- Zn$_{2}$SI$_{2}$ (space group P3m1): HSE06 hybrid DFT theoretical VBM–CBM gap 1.1 eV
- beta-hafnium molybdate: HSE06 hybrid DFT theoretical VBM–CBM gap 4.4 eV
- Sn$_{2}$AuPd$_{5}$ (space group Immm): r2SCAN meta-GGA theoretical VBM–CBM gap 0.0 eV
- W$_{3}$LiSi$_{6}$ (space group P4/nmm): HSE06 hybrid DFT theoretical VBM–CBM gap 0.0 eV
- Mg4ZrN4 (space group P2/c): HSE06 hybrid DFT theoretical VBM–CBM gap 2.5 eV
- (COS)2(CO2)9 (space group P-1): HSE06 hybrid DFT theoretical VBM–CBM gap 6.0 eV
- silver hexafluorotantalate (AgTaF$_{6}$) (space group P4$_{2}$/mcm): HSE06 hybrid DFT theoretical VBM–CBM gap 5.5 eV
- GeS2 (space group I-42d): HSE06 hybrid DFT theoretical VBM–CBM gap 3.8 eV; vs experiment: GeS2 (phase not stated): band gap = 3.4 eV
- chalcopyrite magnesium silicon phosphide (space group I$\bar{4}$2d): DD-r2SCANH theoretical VBM–CBM gap 2.2 eV; vs experiment: band gap = 2.34 eV (chalcopyrite, UV-vis-NIR transmittance)
- AgZn2GaS4 (space group I-42m): HSE06 hybrid DFT theoretical VBM–CBM gap 2.6 eV
- CuNdO$_{3}$ (space group Pnma): r2SCAN+U (remark: 4f levels left out) theoretical VBM–CBM gap 0.4 eV
- Pt$_{2}$Cd$_{2}$O$_{7}$ (space group Fd$\bar{3}$m): r2SCAN meta-GGA theoretical VBM–CBM gap 0.0 eV